Formula, Symmetry, Case, Method, Remark, Result, measured
Pb2BaCs2Te4, C2/m, shear strain of +2.4% between the [001] and [010] directions, evGW0@r2SCAN, -, calculated VBM–CBM gap 1.61 eV, -
HgZn3Ca3, Imm2, -, hybrid DFT (HSE06), -, mean density of states in a window of roughly ±0.2 eV centred on E_F 0.585 states/eV per atom, -
PtNbTa, Fmmm, in the unit cell of TaNbNi, HSEsol, -, calculated VBM–CBM gap 0.00 eV, -
awaruite (FeNi3), -, -, hybrid DFT (HSE06), -, mean density of states in a window of roughly ±0.2 eV centred on E_F 0.172 states/eV per atom; spin polarization near E_F 29.33 %; G_Hill 108.4 GPa; modulus of elasticity (Hill average) 271.1 GPa; elastic tensor component C11 274.7 GPa; elastic tensor component C12 134.3 GPa, "C11 = 250.8 GPa (rectangular parallelepiped resonance), C12 = 153.8 GPa (rectangular parallelepiped resonance)"
Cd2Zn2SSeTe2, Amm2, -0.8% isotropic strain within the (001) plane, MACE-MPA-0+D3(BJ) (machine-learned potential), -, average volume per atom 27.4 Å^3/atom, -
Sn2Pd2Y, I4/mmm, in the unit cell of YPd2Ge2, hybrid DFT (HSE06), -, mean density of states in a window of roughly ±0.2 eV centred on E_F 0.327 states/eV per atom, -
AgPdV2, P4/mmm, -, r2SCAN+SOC, -, average volume per atom 14.4 Å^3/atom, -
SnMgAs2O8, C2/m, -, r2SCAN-L, -, average volume per atom 12.3 Å^3/atom, -
Au3AlSbBi, P21/m, -, MACE-MPA-0 (machine-learned potential), without LO-TO splitting, highest-frequency Γ mode without LO–TO splitting 240 cm-1, -
HgZnMg4As4, P3m1, uniaxial strain ∥ [0001]: -1.5%, TASK, -, optical transition energy (median) 4.594 eV, -
BiCu3, Pmmn, -, hybrid DFT (HSE06), doubtful: it includes the strain energy of another functional's geometry, ΔH_f 0.09 eV per atom, -
Pt5PdZn4, P4/mmm, -, BEEF-vdW, -, average volume per atom 15.1 Å^3/atom, -
CaSr2Se3, Cmcm, shear strain of +3.38% between the [001] and [010] directions, hybrid DFT (HSE06), -, calculated VBM–CBM gap 2.63 eV, -
CFN, Imm2, 1 GPa, DFT (LDA), -, electron band mass 0.84 m₀, -
Hf4CB, I41md, in the unit cell of Hf4CN, hybrid DFT (HSE06), -, mean density of states in a window of roughly ±0.4 eV centred on E_F 0.511 states/eV per atom, -
ScTaRu, Pmmm, -, DFT (r2SCAN), -, mean density of states in a window of roughly ±0.4 eV centred on E_F 0.706 states/eV per atom, -
TaSiC2, P3m1, -, PET-MAD-S 1.6 (machine-learned potential), -, ΔH_f -0.07 eV per atom, -
CuCoMg2N2, Pmmm, -, hybrid DFT (HSE06), -, net spin moment 0.00 μB per atom, -
Al7Cu6Ni, P2/m, -, MACE-MPA-0 (machine-learned potential), doubtful: it relaxed to a cell whose proportions differ from the given one's by over 8%, ΔH_f -0.24 eV per atom, -
Zn2Cd3Te5, I-4m2, -, PET-OMAD-S (machine-learned potential), -, lowest zone-center optical phonon frequency (negative if imaginary) 32.39 cm-1, -
AlIn2PAs2, P3m1, 1.5 GPa, DFT-PBEsol, -, average volume per atom 24.9 Å^3/atom, -
Hf2Ti4NiSb, Pm, -1.6% biaxial strain in the (100) plane, DFT (r2SCAN), -, mean density of states in a window of roughly ±0.2 eV centred on E_F 0.867 states/eV per atom; strain-induced change in total energy 7.357 meV/atom; mean in-plane stress σ_∥ (positive = tensile) -4.329 GPa, -
Pd6CuSb2, P-62m, -, SG4, doubtful, mean density of states in a window of roughly ±0.2 eV centred on E_F 0.490 states/eV per atom, -
Ca2GeS4, P21/m, uniaxial strain ∥ [001]: -2.4%, revPBE0, -, calculated VBM–CBM gap 4.10 eV, -